Computed values

Na$_{2}$GaAlO$_{4}$ in Pc by DFT (PBEsol) -> mean distance between the sodium site and the 4 closest atoms 2.322 Å
Sb2S3 in R-3m by PET-OMat-S+D3(BJ) (machine-learned potential) -> B$_{0}$ 39 GPa [observed: Sb2S3 (Pnma): bulk modulus = 26.9 GPa (pressure-volume equation of state)]